Crystal & Symmetry & Method & Result & observed \\
\hline
TbInO3 & P63cm & revTPSS & a-axis lattice constant 6.330 Å; lattice constant c 12.299 Å & a = 6.309, c = 12.307 Å (273 K, diffraction) \\
zirconium selenide ZrSe$_{3}$ & P2$_{1}$/m & PBE+D3 & a-axis lattice constant 5.355 Å; lattice parameter b 3.725 Å; lattice constant c 9.343 Å; ∠(a, c) 97.37 deg & a = 5.415, b = 3.753 Å (monoclinic quasi-1D ZrSe3, 300 K, powder XRD, on the paper's own axes) \\
monoclinic CuF2 & P21/c & vdW-DF-cx & a-axis lattice constant 3.332 Å; lattice parameter b 4.566 Å; lattice constant c 5.329 Å; ∠(a, c) 120.18 deg & a = 3.302, b = 4.56, c = 5.352 Å (295 K, powder X-ray diffraction, on the paper's own axes) \\
potassium copper indium selenide K$_{2}$CuIn$_{3}$Se$_{6}$ & C2/c & PBE0 & a-axis lattice constant 11.573 Å; lattice parameter b 11.597 Å; lattice constant c 21.586 Å; ∠(a, c) 97.74 deg & - \\
KY(TeO$_{3}$)$_{2}$ & Pnma & GGA-PBE & a-axis lattice constant 13.803 Å; lattice parameter b 6.057 Å; lattice constant c 8.991 Å & a = 13.563, b = 5.991, c = 8.56 Å (298 K, diffraction, on the paper's own axes) \\
orthorhombic ZnGeN2 & Pna21 & HSE06 hybrid DFT & a-axis lattice constant 5.452 Å; lattice parameter b 6.437 Å; lattice constant c 5.184 Å & a = 5.45 Å (powder, neutron diffraction, on the paper's own axes) \\
lithium calcium aluminum fluoride LiCaAlF$_{6}$ & P-31c & HSE06+D3 & a-axis lattice constant 4.969 Å; lattice constant c 9.606 Å & a = 5.008, c = 9.642 Å (diffraction) \\
β-MnS & F-43m & r2SCAN meta-GGA & a-axis lattice constant 5.541 Å & a = 5.6 Å (β, cF8) \\
B$_{6}$P & R-3m & r2SCAN+D4 & a-axis lattice constant 5.965 Å; lattice constant c 11.793 Å & a = 5.984, c = 11.85 Å (rhombohedral) \\
L21 Ni$_{2}$NbSn & - & vdW-DF3-opt2 & a-axis lattice constant 6.157 Å & a = 6.156 Å (diffraction) \\
HgIn2Se4 & I-4 & r2SCAN0 & a-axis lattice constant 5.920 Å; lattice constant c 11.611 Å & a = 5.764, c = 11.8 Å \\
θ-CuAl$_{2}$ & - & vdW-DF3-opt2 & a-axis lattice constant 6.058 Å; lattice constant c 4.818 Å & a = 6.05, c = 4.88 Å (C16) \\